Calculated properties

| Crystal | Symmetry | Method | Result | measured |
|---|---|---|---|---|
| lanthanum silver selenide (LaAgSe<sub>2</sub>) | P2<sub>1</sub>/c, no. 14 | DFT (r2SCAN) | magnetic moment 0.00 μB/atom | - |
| chalcopyrite AgInSe2 | I-42d | hybrid DFT (HSE06) | calculated E<sub>gap</sub> 0.96 eV | band gap 1.24 eV (single crystal, 80 K, optical absorption edge) |